First-principles data

* Sr2ZrRuO6 [#123]: DFT-PBE heat of formation -2.5 eV atom⁻¹
* Mn2Ni4PbGa [#166]: MACE-MPA-0 (machine-learned potential) incompressibility 127 GPa
* InGaS3 [#8], +0.75% (010) biaxial strain: DFT (LDA) computed min. direct gap 1.092 eV [expt.: unstrained InGaS3 (P61): band gap = 2.73 eV (imaging spectroscopic ellipsometry)]
* HfO2 [#60]: SCAN (remark: doubtful: it includes the strain energy of another functional's geometry) heat of formation -3.9 eV atom⁻¹ [expt.: HfO2 (phase not stated): formation enthalpy = -271.5 kcal/mol (298 K)]
* NaCl-type HfC: DFT (LDA) atomic volume 12 Å^3/atom
* VSnS4, 2D sheet: DFT-PBEsol electronic DOS in a window of about ±0.2 eV centered on the Fermi energy 0.427 states/eV per atom, spin polarization near EF 51.08 %, largest local spin magnetic moment μ_spin 0.695 μB
* IrNi2Si6 [#71]: DFT-PBEsol electronic DOS in a window of about ±0.2 eV centered on the Fermi energy 0.158 states/eV per atom
* RuBiO3 [#221]: DFT-r2SCAN heat of formation -0.8 eV atom⁻¹
* SrPbGe2O6 [P4/mmm], +2.25% uniaxial strain along [001]: DFT-PBE electronic DOS in a window of about ±0.2 eV centered on the Fermi energy 0.015 states/eV per atom
* ZrRu6Ge3Si3 [P-6m2]: PET-OMat-S (machine-learned potential) (remark: without LO-TO splitting) top zone-centre optical mode 447 cm^-1
* Si6GeC5 [#157], uniaxial strain ε = +3% along [11-20]: PET-MAD-S 1.6+D3(BJ) (machine-learned potential) energy difference ΔE with respect to the unstrained lattice 11.75 meV/atom, σ (uniaxial, tension positive) 10.67 GPa
* NiSi2 [Fm-3m], -3% uniaxial strain along [001]: GFN1-xTB (tight binding) (remark: without LO-TO splitting) top zone-centre optical mode 238 cm^-1
* InF3 [#221], -1.2% (001) biaxial strain: HSE06@PBE computed min. direct gap 6.926 eV [expt.: unstrained InF3 (R-3c): band gap = 8.2 eV]
* Hf4AlC3 [#194]: PET-OMAD-S (machine-learned potential) heat of formation -0.9 eV atom⁻¹
* GaIn2Sb3 [#9]: SevenNet-l3i5+D3(BJ) (machine-learned potential) heat of formation -0.1 eV atom⁻¹
* Sc4AlN5 [R-3m]: DFT-PBEsol (remark: doubtful: it includes the strain energy of another functional's geometry) heat of formation -1.9 eV atom⁻¹
* BiSb [#194]: PET-OMAD-S (machine-learned potential) atomic volume 32 Å^3/atom
* BeMg3Hg3Se7 [R3m], on the lattice of BeMg3Hg3S7: DFT (LDA) harmonic average of the effective mass of holes over crystal directions 0.166 m0
* ordered Cd0.25Mg0.75O [#8]: SevenNet-0 (machine-learned potential) (remark: without LO-TO splitting) top zone-centre optical mode 524 cm^-1
* Pt3NiGe2Si2 [#6], (010)-plane biaxial strain: +1.6%, cell clamped out of plane: SevenNet-0 (machine-learned potential) energy difference ΔE with respect to the unstrained lattice 7.729 meV/atom, average in-plane normal stress (+ tensile, − compressive) 4.782 GPa
* CuSnO2 [#99]: rev-vdW-DF2 (remark: doubtful) cell length c 4.196 angstrom
* MgY2C2 [P-6m2]: PET-OMat-S (machine-learned potential) single-crystal elastic constant C44 8.66 GPa, Poisson's ratio (Voigt–Reuss–Hill average) 0.376
* KPt2S3 [#166]: DFT-r2SCAN lattice constant a 7.089 angstrom, cell length c 19.19 angstrom, crystallographic density Dx 6.269 g cm⁻³, mean distance to the closest neighbouring atom 2.505 angstrom [expt.: a = 7.01, c = 19.14 Å (diffraction); KPt2S3 (phase not stated): density = 6.44 g/cm³ (288 K)]
* orthorhombic tridymite (SiO2) [C2221], -2% uniaxial strain along [001]: DFT-PBE computed min. direct gap 5.620 eV [expt.: unstrained SiO2 (P42/mnm): optical gap = 8.75 eV (single crystal, 290 K, optical absorption threshold)]